DFT results

r²SCAN gives cubic Li2RhGa (F-43m, cubic) a net magnetization of 0.00 μB per atom.

r²SCAN gives tetragonal K2MgH4 (I4/mmm, tetragonal) an average volume per atom of 15.6 Å³ per atom. When it is measured, the volume is 15.82 Å³/atom (diffraction).

r²SCAN gives tetragonal Mn2Co4GaAs (P4/mmm, tetragonal) an average volume per atom of 11.5 Å³ per atom.

r²SCAN+rVV10 predicts that tetragonal Ca2BeWN4 (I-4, tetragonal) has a net magnetization of 0.00 μB per atom.